Relaxed structures from a DFT study of Pd on Pb's site in Pb2ZrTiO6 (R3m)

They can include metastable forms and reference structures, such as a clean host or a free molecule. Learned potentials proposed many of the starting structures, and made any amorphous part.

A periodic cell (O36Pb11PdTi6Zr6), relaxed in r2SCAN with forces of up to 0.16 eV/Å left:
60
Lattice="5.7339 -6.621 -4.7477 -2.867 8.2762 -4.7477 5.7339 6.621 4.7477" pbc="T T T"
O 4.101 2.51 -7.664
Ti 2.849 1.685 -6.243
O 5.808 -1.656 -5.3
O 4.344 0.876 -5.33
O 2.915 3.309 -5.304
O 7.075 5.694 -5.298
O 1.358 5.813 -5.261
O 4.269 5.797 -5.337
Pb 5.713 3.286 -4.831
Pb 0.004 3.36 -4.801
Pd -1.695 7.58 -4.223
Zr 5.679 0.01 -3.913
Zr 8.56 4.939 -3.902
Zr 2.923 4.983 -3.91
O 4.178 -0.882 -2.861
O 7.199 -0.907 -2.878
O 5.844 1.72 -2.85
O 4.405 4.03 -2.882
O 1.395 4.113 -2.886
O 8.521 6.728 -2.864
O 4.192 9.037 -2.923
O 7.142 4.033 -2.828
O 2.873 6.696 -2.835
O 1.452 9.01 -2.829
O 7.057 9 -2.621
Pb 5.954 -3.283 -2.545
Pb 2.645 1.733 -2.504
Pb 8.369 1.697 -2.48
Pb 5.779 6.82 -2.477
Pb 0.301 6.497 -2.444
Ti 2.97 -1.71 -1.644
Ti 8.649 -1.623 -1.486
Ti -0.055 3.275 -1.489
Ti 5.685 3.332 -1.499
Ti 2.898 8.326 -1.519
O 2.703 0.021 -0.631
O 1.492 2.609 -0.585
O 4.386 7.523 -0.582
O 2.922 9.942 -0.562
O 4.217 12.491 -0.581
O 8.482 -0.012 -0.537
O 4.324 2.457 -0.525
O 7.153 2.474 -0.549
O 10.04 2.536 -0.503
O 5.763 4.946 -0.546
O 7.264 7.349 -0.485
O 1.527 7.444 -0.5
Pb 8.406 5.042 -0.167
Pb 5.858 0.076 -0.074
Pb 2.727 4.937 -0.075
Zr 2.901 1.654 0.827
Zr 8.712 1.639 0.861
Zr 5.658 6.634 0.893
O 7.184 5.66 1.811
O 2.729 3.368 1.881
O 8.497 3.369 1.943
O 4.198 5.674 1.903
O 5.835 8.39 1.892
O 4.399 10.734 1.876
Pb 5.799 3.465 2.231

A periodic cell (O36Pb11PdTi6Zr6, charge +2), relaxed in r2SCAN with forces of up to 0.19 eV/Å left:
60
Lattice="5.7339 -6.621 -4.7477 -2.867 8.2762 -4.7477 5.7339 6.621 4.7477" pbc="T T T"
O 4.15 2.468 -7.655
Ti 2.818 1.685 -6.254
O 5.715 -1.595 -5.396
O 4.456 0.879 -5.441
O 1.464 5.767 -5.428
O 4.301 5.773 -5.295
O 7.142 5.761 -5.317
O 2.896 3.223 -5.195
Pb 5.624 3.284 -4.864
Zr 2.906 4.978 -3.97
Pd -1.432 7.437 -4.036
Zr 5.671 0.046 -3.878
Zr 8.509 4.908 -3.899
O 7.138 -0.962 -2.875
O 4.136 -0.864 -2.917
O 0.193 1.824 -2.888
O 5.76 1.756 -2.872
O 1.14 4.411 -2.935
O 2.612 6.719 -2.884
O 4.205 8.946 -2.93
O 4.296 4.079 -2.806
O 7.056 4.081 -2.819
O 8.645 6.666 -2.817
O 1.449 9.066 -2.795
Pb 5.954 -3.149 -2.58
O 7.087 8.948 -2.637
Pb 8.445 1.784 -2.467
Pb 5.772 6.791 -2.467
Pb 2.717 1.644 -2.447
Pb 0.401 6.495 -2.282
Ti 2.972 -1.762 -1.689
Ti 2.936 8.379 -1.567
Ti 8.669 -1.593 -1.474
Ti -0.058 3.246 -1.518
Ti 5.673 3.349 -1.491
O 7.162 2.476 -0.564
O 1.509 2.652 -0.623
O 1.497 7.37 -0.563
O 4.354 7.469 -0.604
O 2.903 9.925 -0.569
O 2.8 -0.036 -0.548
O 8.487 -0.001 -0.546
O 4.341 2.412 -0.52
O 10.064 2.505 -0.488
O 5.727 4.924 -0.478
O 7.291 7.282 -0.508
O 4.353 12.415 -0.461
Pb 8.432 5.008 -0.216
Pb 5.779 0.122 -0.124
Pb 2.84 5.013 -0.068
Pb 5.662 10.051 -0.081
Zr 8.724 1.61 0.842
Zr 2.898 1.711 0.853
Zr 5.698 6.659 0.899
O 8.476 3.343 1.926
O 2.792 3.401 1.903
O 4.181 5.734 1.891
O 7.16 5.667 1.891
O 4.239 10.552 1.893
Pb 5.741 3.523 2.208

A periodic cell (O36Pb11PdTi6Zr6, charge +4), relaxed in r2SCAN with forces of up to 0.18 eV/Å left:
60
Lattice="5.7339 -6.621 -4.7477 -2.867 8.2762 -4.7477 5.7339 6.621 4.7477" pbc="T T T"
O 4.089 2.279 -7.798
O 1.549 2.633 -7.533
Ti 2.89 1.636 -6.122
O 4.308 0.77 -5.356
O 7.172 5.629 -5.413
O 3.011 3.309 -5.291
O 1.483 5.849 -5.346
O 5.702 -1.79 -5.159
O 4.393 6.019 -5.122
O 5.555 -4.545 -4.976
Pb 5.765 3.28 -4.866
Pd 8.257 8.486 -4.234
Zr 8.54 5.011 -3.963
Zr 5.79 -0.09 -3.91
Zr 2.899 4.966 -3.939
O 8.273 6.884 -3.039
O 5.587 1.764 -2.896
O 7.053 4.114 -2.871
O 2.705 6.743 -2.884
O 4.163 -0.765 -2.847
O 1.354 4.141 -2.84
O 4.362 4.198 -2.779
Pb 8.493 1.622 -2.744
O 4.2 9.038 -2.743
O 1.342 9.068 -2.661
Pb 5.567 -3.309 -2.593
O 7.291 -0.634 -2.615
Pb 3.127 1.562 -2.557
Pb 0.095 6.772 -2.582
Pb 5.658 6.49 -2.526
Ti 0.011 3.51 -1.802
Ti 8.613 -1.722 -1.57
Ti 2.829 -1.611 -1.5
Ti 5.738 3.336 -1.544
Ti 2.839 8.243 -1.505
O 1.226 2.331 -0.563
O 7.22 2.427 -0.647
O 4.244 7.3 -0.569
O 4.371 12.287 -0.564
O 2.985 -0.039 -0.503
O 4.187 2.548 -0.54
O 5.76 4.91 -0.517
O 1.443 7.425 -0.469
O 7.218 7.434 -0.479
O 9.231 0.087 -0.371
Pb 5.586 -0.232 -0.251
O 2.992 9.781 -0.338
Pb 5.489 9.946 -0.287
Pb 3.054 4.999 -0.2
Pb 8.561 5.029 -0.069
Zr 8.339 1.606 0.836
Zr 2.902 1.661 0.878
Zr 5.734 6.716 0.901
O 8.786 3.359 1.748
O 4.262 5.613 1.818
O 5.479 8.498 1.796
O 2.695 3.411 1.935
O 7.185 5.67 1.939
O 4.284 10.886 2.055
Pb 5.697 3.59 2.172

A periodic cell (O36Pb11PdTi6Zr6, charge -2), relaxed in r2SCAN with forces of up to 0.22 eV/Å left:
60
Lattice="5.7339 -6.621 -4.7477 -2.867 8.2762 -4.7477 5.7339 6.621 4.7477" pbc="T T T"
O 4.109 2.847 -7.302
Ti 2.921 1.761 -6.259
O 4.314 0.861 -5.332
O 4.309 5.646 -5.347
O 1.389 5.817 -5.308
O 7.121 5.751 -5.334
O 5.603 -1.714 -5.246
O 2.658 3.176 -5.044
Pb 2.902 -1.602 -4.856
Pb 0.12 3.31 -4.901
Pb 5.854 3.407 -4.87
Pd -1.687 7.698 -4.245
Zr 8.673 5.027 -3.977
Zr 5.703 0.041 -3.905
Zr 2.912 4.984 -3.91
O 4.126 -0.782 -2.888
O 0.148 1.767 -2.868
O 5.8 1.768 -2.881
O 7.054 4.184 -2.878
O 8.488 6.727 -2.857
O 2.874 6.754 -2.888
O 4.108 9.235 -2.88
O 7.105 -0.982 -2.835
O 4.29 4.019 -2.801
O 1.284 4.252 -2.827
O 1.385 8.99 -2.849
O 7.057 9.007 -2.603
Pb 5.832 -3.119 -2.546
Pb 2.867 1.735 -2.519
Pb 8.593 1.823 -2.505
Pb 0.237 6.537 -2.481
Pb 6.002 6.671 -2.465
Ti 2.804 -1.695 -1.539
Ti 8.663 -1.611 -1.518
Ti 0.009 3.277 -1.516
Ti 5.715 3.335 -1.514
Ti 2.911 8.271 -1.495
O 4.364 11.902 -0.791
O 2.779 0.027 -0.664
O 10.048 2.397 -0.607
O 7.17 2.511 -0.583
O 1.499 2.627 -0.573
O 4.342 7.546 -0.551
O 8.415 -0.065 -0.478
O 4.354 2.374 -0.545
O 5.605 4.923 -0.503
O 1.52 7.319 -0.522
O 7.209 7.258 -0.496
O 2.635 9.844 -0.497
Pb 5.792 0.099 -0.07
Pb 2.867 4.98 -0.067
Zr 8.731 1.624 0.833
Zr 2.801 1.66 0.866
Zr 5.741 6.622 0.909
O 8.695 3.42 1.753
O 2.904 3.456 1.806
O 7.126 5.569 1.91
O 4.083 5.886 1.896
O 4.284 10.629 1.887
Pb 5.85 3.225 2.143

A periodic cell (O36Pb11PdTi6Zr6, charge -1, atomic moments summing to 1 μB), relaxed in r2SCAN with forces of up to 0.16 eV/Å left:
60
Lattice="5.7339 -6.621 -4.7477 -2.867 8.2762 -4.7477 5.7339 6.621 4.7477" pbc="T T T"
O 4.1 2.626 -7.52
Ti 2.878 1.686 -6.24
O 4.275 5.741 -5.36
O 5.798 -1.669 -5.293
O 4.291 0.866 -5.299
O 7.072 5.699 -5.285
O 1.355 5.817 -5.269
O 2.753 3.293 -5.231
Pb 5.854 3.34 -4.851
Pb 0.137 3.355 -4.844
Pd -1.75 7.615 -4.258
Zr 5.679 0.004 -3.917
Zr 2.965 4.975 -3.904
Zr 8.63 4.97 -3.897
O 4.179 -0.9 -2.891
O 7.197 -0.894 -2.877
O 0.136 1.777 -2.863
O 7.154 4.001 -2.882
O 4.418 4.052 -2.862
O 1.378 4.171 -2.88
O 2.843 6.73 -2.874
O 1.424 9.012 -2.856
O 4.14 9.128 -2.903
O 5.831 1.711 -2.838
O 8.421 6.663 -2.754
O 7.046 9 -2.641
Pb 5.929 -3.298 -2.525
Pb 2.663 1.678 -2.513
Pb 8.363 1.713 -2.499
Pb 0.312 6.505 -2.474
Pb 5.9 6.768 -2.475
Ti 2.939 -1.685 -1.614
Ti 8.659 -1.625 -1.495
Ti -0.059 3.278 -1.503
Ti 5.679 3.328 -1.498
Ti 2.918 8.308 -1.511
O 2.832 0.054 -0.676
O 7.158 2.475 -0.566
O 1.491 2.598 -0.593
O 5.801 4.961 -0.553
O 4.345 7.515 -0.57
O 2.802 9.926 -0.562
O 4.262 12.353 -0.638
O 8.46 -0.032 -0.518
O 4.338 2.494 -0.498
O 10.042 2.515 -0.521
O 1.488 7.448 -0.516
O 7.202 7.395 -0.467
Pb 5.804 0.082 -0.071
Pb 2.738 4.914 -0.067
Pb 8.454 5.017 -0.132
Zr 2.846 1.636 0.831
Zr 8.703 1.633 0.842
Zr 5.659 6.631 0.894
O 2.744 3.404 1.843
O 7.195 5.706 1.839
O 8.51 3.397 1.865
O 4.183 5.704 1.913
O 4.397 10.717 1.889
Pb 5.834 3.355 2.237

A periodic cell (O36Pb11PdTi6Zr6, charge +1, atomic moments summing to 0.9 μB), relaxed in r2SCAN with forces of up to 0.18 eV/Å left:
60
Lattice="5.7339 -6.621 -4.7477 -2.867 8.2762 -4.7477 5.7339 6.621 4.7477" pbc="T T T"
O 4.123 2.482 -7.65
Ti 2.841 1.688 -6.233
O 5.746 -1.615 -5.371
O 4.346 0.906 -5.317
O 2.877 3.292 -5.276
O 7.12 5.75 -5.307
O 1.417 5.816 -5.327
O 4.299 5.768 -5.322
Pb 5.667 3.277 -4.843
Pb -0.023 3.396 -4.808
Pd -1.577 7.505 -4.127
Zr 5.68 0.029 -3.909
Zr 8.532 4.918 -3.9
Zr 2.925 4.981 -3.933
O 7.161 -0.964 -2.885
O 4.157 -0.864 -2.883
O 5.84 1.725 -2.858
O 0.153 1.793 -2.871
O 4.349 4.01 -2.857
O 1.285 4.251 -2.905
O 4.181 9.023 -2.925
O 7.092 4.066 -2.818
O 2.791 6.692 -2.845
O 8.581 6.691 -2.828
O 1.44 9 -2.83
O 7.06 8.96 -2.639
Pb 5.953 -3.209 -2.548
Pb 2.688 1.682 -2.469
Pb 8.424 1.759 -2.465
Pb 5.789 6.811 -2.474
Pb 0.397 6.495 -2.397
Ti 2.979 -1.733 -1.665
Ti 2.926 8.357 -1.555
Ti 8.657 -1.604 -1.479
Ti -0.052 3.266 -1.503
Ti 5.683 3.337 -1.495
O 2.723 -0.004 -0.597
O 7.161 2.484 -0.553
O 1.497 2.633 -0.595
O 1.494 7.387 -0.561
O 4.368 7.515 -0.589
O 2.874 9.928 -0.565
O 8.469 -0.006 -0.541
O 4.34 2.408 -0.527
O 10.05 2.516 -0.503
O 5.721 4.933 -0.516
O 7.258 7.31 -0.503
O 4.278 12.45 -0.525
Pb 8.426 5.044 -0.188
Pb 5.823 0.114 -0.114
Pb 2.786 4.98 -0.068
Zr 2.9 1.684 0.841
Zr 8.72 1.63 0.855
Zr 5.675 6.65 0.893
O 7.169 5.655 1.842
O 2.783 3.374 1.896
O 8.509 3.357 1.945
O 4.18 5.714 1.892
O 4.312 10.627 1.873
Pb 5.774 3.512 2.23

A periodic cell (O36Pb11PdTi6Zr6, charge +3, atomic moments summing to 0.9 μB), relaxed in r2SCAN with forces of up to 0.16 eV/Å left:
60
Lattice="5.7339 -6.621 -4.7477 -2.867 8.2762 -4.7477 5.7339 6.621 4.7477" pbc="T T T"
O 4.041 2.488 -7.711
Ti 2.782 1.721 -6.241
O 4.514 0.906 -5.5
O 5.529 -1.629 -5.352
O 1.519 5.905 -5.399
O 4.367 5.639 -5.309
O 7.165 5.833 -5.279
O 2.739 3.195 -5.122
Pb 5.716 3.328 -4.911
Pb 0.039 3.425 -4.859
Pd -1.586 7.452 -4.131
Zr 5.726 0.022 -3.856
Zr 8.527 4.82 -3.934
Zr 2.936 5.046 -3.916
O 4.104 -0.78 -2.916
O 5.854 1.749 -2.87
O 0.348 1.916 -2.94
O 6.923 4.22 -2.851
O 1.074 4.702 -2.907
O 3.118 6.743 -2.861
O 4.039 9.257 -2.899
O 7.112 -1.044 -2.85
O 8.647 6.645 -2.846
O 1.202 8.636 -2.837
O 4.147 3.916 -2.729
O 7.021 8.916 -2.587
Pb 5.935 -3.15 -2.546
Pb 8.511 1.671 -2.453
Pb 2.851 1.762 -2.492
Pb 5.83 6.621 -2.484
Pb 0.282 6.644 -2.247
Ti 2.976 -1.739 -1.699
Ti 3.023 8.299 -1.555
Ti 8.712 -1.623 -1.477
Ti -0.079 3.277 -1.488
Ti 5.716 3.321 -1.472
O 2.64 -0.036 -0.589
O 7.22 2.587 -0.571
O 1.56 2.726 -0.629
O 1.582 7.185 -0.57
O 2.633 9.868 -0.564
O 8.389 -0.026 -0.494
O 4.415 2.282 -0.461
O 10.117 2.39 -0.5
O 5.585 4.942 -0.489
O 7.344 7.212 -0.503
O 4.432 7.639 -0.545
O 4.338 12.366 -0.481
Pb 8.557 5.006 -0.227
Pb 5.808 0.07 -0.125
Pb 2.915 5.003 -0.102
Zr 2.833 1.711 0.819
Zr 8.712 1.589 0.858
Zr 5.763 6.677 0.929
O 2.933 3.344 1.933
O 8.595 3.358 1.925
O 7.14 5.593 1.884
O 4.143 5.878 1.917
O 4.187 10.469 1.919
Pb 5.846 3.446 2.16

A periodic cell (O36Pb11PdTi6Zr6), relaxed in r2SCAN with forces of up to 0.18 eV/Å left:
60
Lattice="5.7339 -6.621 -4.7477 -2.867 8.2762 -4.7477 5.7339 6.621 4.7477" pbc="T T T"
O 4.29 2.416 -7.602
Ti 2.833 1.626 -6.245
O 4.316 0.841 -5.354
O 5.583 -1.637 -5.317
O 2.94 3.329 -5.323
O 1.465 5.846 -5.303
O 4.344 5.776 -5.311
O 7.194 5.803 -5.344
Pb 5.521 3.338 -4.867
Pb 2.901 -1.593 -4.835
Pb 3.067 8.12 -4.751
Zr 5.817 -0.028 -3.985
Zr 8.523 4.996 -3.901
Zr 2.789 4.881 -3.845
O 3.002 -3.206 -2.853
O 7.227 -0.917 -2.863
O 4.154 -0.778 -2.908
O 5.616 1.767 -2.906
O 4.439 4.2 -2.905
O 8.661 6.724 -2.862
O 1.563 9.028 -2.913
O 7.315 9.106 -2.874
O 7.105 4.045 -2.823
O 1.268 4.137 -2.802
O 2.975 6.668 -2.844
O 4.302 9.02 -2.806
Pb 5.73 -3.351 -2.454
Pb 8.728 1.828 -2.489
Pb 5.521 6.633 -2.472
Pb -0.128 6.66 -2.529
Pd 4.055 0.966 -1.861
Ti 2.816 -1.746 -1.529
Ti 8.589 -1.621 -1.527
Ti 0.071 3.288 -1.489
Ti 5.779 3.383 -1.535
Ti 2.837 8.32 -1.521
O 2.765 0.004 -0.613
O 9.976 2.477 -0.586
O 4.229 2.566 -0.621
O 1.438 7.43 -0.583
O 2.889 9.919 -0.56
O 8.599 -0.024 -0.527
O 7.111 2.498 -0.518
O 5.653 4.969 -0.548
O 7.201 7.424 -0.531
O 4.298 7.455 -0.532
O 4.364 12.356 -0.511
O 1.281 2.541 -0.358
Pb 0.015 0.103 -0.053
Pb 2.989 4.98 -0.078
Pb 5.567 9.924 -0.041
Zr 2.872 1.656 0.818
Zr 8.61 1.676 0.859
Zr 5.801 6.665 0.908
O 4.282 10.652 1.846
O 2.975 3.385 1.872
O 7.17 5.572 1.888
O 4.237 5.729 1.865
O 5.643 8.377 1.935
Pb 5.592 3.397 2.217

A periodic cell (O36Pb11PdTi6Zr6, charge +2), relaxed in r2SCAN with forces of up to 0.18 eV/Å left:
60
Lattice="5.7339 -6.621 -4.7477 -2.867 8.2762 -4.7477 5.7339 6.621 4.7477" pbc="T T T"
O 4.309 2.333 -7.617
Ti 2.86 1.674 -6.273
O 5.762 -1.627 -5.371
O 2.837 3.346 -5.38
O 4.27 0.81 -5.27
O 4.193 5.863 -5.341
O 7.043 5.783 -5.151
O 1.243 5.802 -5.126
Pb 5.806 3.312 -4.832
Zr 5.653 0.008 -3.885
Zr 2.921 4.914 -3.884
Zr 8.625 4.964 -3.916
O 4.567 4.169 -2.997
O 7.233 -0.877 -2.909
O 4.296 8.91 -2.858
O 1.559 8.986 -2.878
O 7.233 8.995 -2.857
O 4.255 -1.061 -2.838
O 5.834 1.725 -2.846
O 7.232 3.988 -2.766
O 2.885 6.609 -2.781
O 8.645 6.639 -2.793
O 0.445 1.594 -2.565
Pb 8.317 1.596 -2.551
O 1.725 3.772 -2.578
Pb 5.919 -3.205 -2.511
Pb 5.717 6.675 -2.519
Pb 0.03 6.76 -2.48
Pd 2.317 1.976 -1.883
Ti 2.893 -1.611 -1.601
Ti 5.694 3.332 -1.551
Ti -0.183 3.412 -1.562
Ti 8.68 -1.651 -1.519
Ti 2.92 8.286 -1.496
O 2.665 0.232 -0.81
O 3.978 2.56 -0.8
O 8.482 0.014 -0.576
O 9.947 2.577 -0.587
O 2.953 9.953 -0.604
O 4.2 12.572 -0.56
O 5.684 4.938 -0.55
O 7.216 7.372 -0.546
O 1.454 7.482 -0.528
Pb 5.793 10.142 -0.47
O 6.973 2.449 -0.43
O 4.308 7.461 -0.444
O 1.32 2.518 -0.345
Pb 8.481 5.171 -0.279
Pb 0.108 -0.065 -0.09
Pb 5.912 -0.088 -0.087
Pb 2.824 5.092 -0.14
Zr 8.644 1.653 0.813
Zr 5.757 6.656 0.873
Zr 2.971 1.659 0.957
O 7.239 5.531 1.75
O 4.568 10.687 1.755
O 2.822 3.379 1.963
O 4.281 5.743 1.985
O 8.479 3.204 2.154
Pb 5.941 3.426 2.17

A periodic cell (O36Pb11PdTi6Zr6, charge -2), relaxed in r2SCAN with forces of up to 0.15 eV/Å left:
60
Lattice="5.7339 -6.621 -4.7477 -2.867 8.2762 -4.7477 5.7339 6.621 4.7477" pbc="T T T"
O 4.283 2.348 -7.608
Ti 2.876 1.665 -6.235
O 5.777 -1.608 -5.414
O 4.209 0.739 -5.3
O 2.96 3.323 -5.316
O 7.067 5.74 -5.271
O 1.369 5.776 -5.284
O 4.237 5.9 -5.267
Pb 5.754 3.321 -4.804
Pb -0.014 3.395 -4.827
Pb 3.083 8.128 -4.837
Zr 5.65 -0.024 -3.881
Zr 2.87 4.89 -3.873
Zr 8.6 5.018 -3.924
O 4.285 -1.383 -3.101
O 7.195 -0.861 -2.877
O 5.595 1.779 -2.887
O 1.322 4.024 -2.886
O 7.154 3.971 -2.896
O 4.463 4.237 -2.852
O 1.523 9.067 -2.877
O 7.31 9.13 -2.888
O 2.719 6.648 -2.819
O 8.479 6.715 -2.84
O 4.286 8.917 -2.825
Pb 5.868 -3.324 -2.535
Pb 8.68 1.831 -2.501
Pb 5.755 6.639 -2.459
Pb 0.096 6.699 -2.49
Pd 3.961 1.044 -1.752
Ti 2.935 -1.622 -1.6
Ti 8.634 -1.666 -1.537
Ti 0.084 3.319 -1.525
Ti 5.697 3.373 -1.478
Ti 2.855 8.287 -1.518
O 8.596 0.005 -0.594
O 9.906 2.633 -0.56
O 5.886 5.071 -0.634
O 7.07 7.611 -0.568
O 2.912 9.909 -0.574
O 4.243 12.454 -0.56
O 2.695 -0.047 -0.522
O 7.071 2.47 -0.53
O 4.205 7.353 -0.526
O 1.341 7.536 -0.548
O 1.249 2.48 -0.378
O 4.275 2.925 -0.305
Pb 8.649 4.871 -0.209
Pb 0.17 0.04 -0.074
Pb 2.894 5.073 -0.085
Zr 2.931 1.705 0.825
Zr 8.637 1.626 0.851
Zr 5.803 6.667 0.88
O 4.25 5.632 1.84
O 7.243 5.681 1.844
O 4.333 10.707 1.85
O 5.558 8.353 1.946
O 8.363 3.279 1.959
O 2.679 3.362 1.981
Pb 5.917 3.391 2.222

A periodic cell (O36Pb11PdTi6Zr6, charge -1, atomic moments summing to 1 μB), relaxed in r2SCAN with forces of up to 0.20 eV/Å left:
60
Lattice="5.7339 -6.621 -4.7477 -2.867 8.2762 -4.7477 5.7339 6.621 4.7477" pbc="T T T"
O 4.265 2.385 -7.593
Ti 2.886 1.655 -6.247
O 5.734 -1.642 -5.332
O 4.248 0.769 -5.325
O 2.96 3.336 -5.335
O 7.082 5.718 -5.304
O 1.339 5.757 -5.258
O 4.243 5.877 -5.3
Pb 5.722 3.362 -4.836
Pb 3.109 8.128 -4.807
Zr 5.751 -0.007 -3.952
Zr 2.86 4.879 -3.862
Zr 8.59 5.014 -3.901
O 4.194 -0.975 -2.912
O 7.236 -0.847 -2.884
O 5.685 1.805 -2.938
O 4.486 4.239 -2.893
O 2.777 6.661 -2.857
O 8.515 6.734 -2.861
O 1.526 9.057 -2.883
O 7.307 9.138 -2.885
O 1.329 4.041 -2.837
O 7.159 4.018 -2.845
O 4.288 8.953 -2.826
Pb 5.908 -3.346 -2.504
Pb 8.662 1.836 -2.491
Pb 0.087 6.701 -2.517
Pb 5.737 6.636 -2.439
Pd 3.978 0.983 -1.861
Ti 2.87 -1.705 -1.518
Ti 8.632 -1.642 -1.537
Ti 0.059 3.31 -1.503
Ti 5.736 3.359 -1.521
Ti 2.874 8.302 -1.522
O 8.595 -0.01 -0.566
O 9.905 2.597 -0.582
O 5.81 5.005 -0.586
O 1.381 7.476 -0.591
O 7.113 7.53 -0.554
O 4.25 12.386 -0.588
O 2.682 -0.082 -0.475
O 7.058 2.442 -0.531
O 4.228 2.723 -0.491
O 4.223 7.352 -0.535
O 2.898 9.89 -0.547
O 1.215 2.441 -0.369
Pb 0.116 0.085 -0.082
Pb 2.926 5.038 -0.096
Pb 8.611 4.977 -0.095
Pb 5.712 9.968 -0.033
Zr 2.917 1.671 0.814
Zr 8.646 1.659 0.853
Zr 5.785 6.671 0.887
O 4.247 5.617 1.849
O 4.353 10.727 1.843
O 2.692 3.364 1.925
O 8.46 3.376 1.894
O 7.184 5.665 1.88
O 5.56 8.367 1.93
Pb 5.83 3.417 2.226

A periodic cell (O36Pb11PdTi6Zr6, charge +1, atomic moments summing to 0.9 μB), relaxed in r2SCAN with forces of up to 0.18 eV/Å left:
60
Lattice="5.7339 -6.621 -4.7477 -2.867 8.2762 -4.7477 5.7339 6.621 4.7477" pbc="T T T"
O 4.304 2.383 -7.609
Ti 2.831 1.622 -6.246
O 5.57 -1.658 -5.311
O 4.317 0.847 -5.335
O 2.958 3.33 -5.334
O 1.461 5.84 -5.289
O 4.306 5.825 -5.31
O 7.177 5.837 -5.33
Pb 5.509 3.307 -4.851
Pb 2.906 -1.587 -4.844
Pb 3.082 8.098 -4.666
Zr 5.832 -0.048 -4.016
Zr 2.787 4.847 -3.856
Zr 8.516 5 -3.903
O 7.243 -0.947 -2.908
O 4.201 -0.793 -2.878
O 5.663 1.735 -2.877
O 4.431 4.174 -2.901
O 2.995 6.684 -2.896
O 1.582 9.007 -2.946
O 4.278 8.997 -2.868
O 7.312 9.088 -2.883
O 3.007 -3.205 -2.843
O 1.27 4.132 -2.798
O 7.097 4.051 -2.825
O 8.665 6.713 -2.843
Pb -0.163 6.669 -2.566
Pb 5.717 -3.306 -2.455
Pb 8.718 1.813 -2.49
Pb 5.558 6.624 -2.479
Pd 4.17 0.909 -1.787
Ti 2.813 -1.756 -1.522
Ti 8.582 -1.615 -1.536
Ti 0.077 3.28 -1.494
Ti 5.803 3.397 -1.524
Ti 2.842 8.329 -1.499
O 2.816 -0.003 -0.598
O 9.986 2.449 -0.593
O 4.267 2.537 -0.603
O 1.449 7.427 -0.597
O 4.298 7.464 -0.553
O 2.888 9.933 -0.577
O 8.498 -0.003 -0.544
O 7.133 2.538 -0.506
O 5.652 4.975 -0.541
O 7.2 7.427 -0.533
O 4.357 12.377 -0.499
O 1.292 2.524 -0.366
Pb 0.026 0.114 -0.053
Pb 3 4.992 -0.08
Pb 5.568 9.933 -0.028
Zr 2.867 1.668 0.831
Zr 8.628 1.693 0.848
Zr 5.813 6.671 0.911
O 4.279 10.657 1.842
O 2.984 3.381 1.893
O 7.189 5.592 1.895
O 4.235 5.743 1.867
O 5.642 8.384 1.924
Pb 5.585 3.425 2.213

A periodic cell (O36Pb11PdTi6Zr6, charge +2), relaxed in r2SCAN with forces of up to 0.14 eV/Å left:
60
Lattice="5.7339 -6.621 -4.7477 -2.867 8.2762 -4.7477 5.7339 6.621 4.7477" pbc="T T T"
O 4.12 2.543 -7.657
Ti 2.97 1.714 -6.257
O 5.552 -1.568 -5.293
O 4.482 1.091 -5.344
O 2.809 3.406 -5.279
O 4.338 5.818 -5.219
O 7.156 5.991 -5.163
O 1.488 6.057 -5.213
Pb 5.834 3.357 -4.881
O 1.762 0.859 -4.792
Pb 0.178 3.235 -4.774
Zr 5.651 0.105 -3.864
Zr 8.697 4.984 -3.881
Zr 2.896 4.946 -3.819
O 7.056 -0.983 -2.86
O 3.901 -0.441 -2.894
O 1.372 8.974 -2.867
O 4.077 9.331 -2.852
O 3.018 -3.13 -2.785
Pd 2.264 0.763 -2.783
O 5.887 1.822 -2.791
O 4.428 4.187 -2.765
O 7.11 4.232 -2.846
O 1.301 4.266 -2.776
O 3.011 6.801 -2.828
O 0.415 1.622 -2.703
Pb 5.808 6.408 -2.722
O 8.639 6.677 -2.66
O 7.117 8.951 -2.679
Pb 5.928 -3.33 -2.494
Pb 0.083 6.713 -2.468
Pb 8.514 1.761 -2.408
Ti 2.91 -1.759 -1.476
Ti 8.613 -1.617 -1.456
Ti 5.681 3.292 -1.514
Ti 2.863 8.305 -1.531
Ti 0.004 3.397 -1.431
O 2.564 0.244 -0.827
O 5.829 5.089 -0.564
O 2.664 10.038 -0.615
O 8.429 0.049 -0.483
O 10.134 2.376 -0.498
O 7.278 2.688 -0.526
O 1.506 7.414 -0.519
O 4.37 7.743 -0.484
O 4.412 12.476 -0.416
O 4.461 2.582 -0.336
O 1.417 2.838 -0.317
Pb 8.426 4.923 -0.301
Pb 5.843 -0.035 -0.088
Pb 2.633 4.944 -0.073
Zr 2.867 1.699 0.746
Zr 5.491 6.603 0.752
Zr 8.642 1.679 0.941
O 7.107 5.684 1.924
O 4.095 5.889 1.948
O 4.334 10.467 1.88
O 2.946 3.382 2.001
Pb 5.6 3.144 2.163
Pb 5.691 6.652 4.632
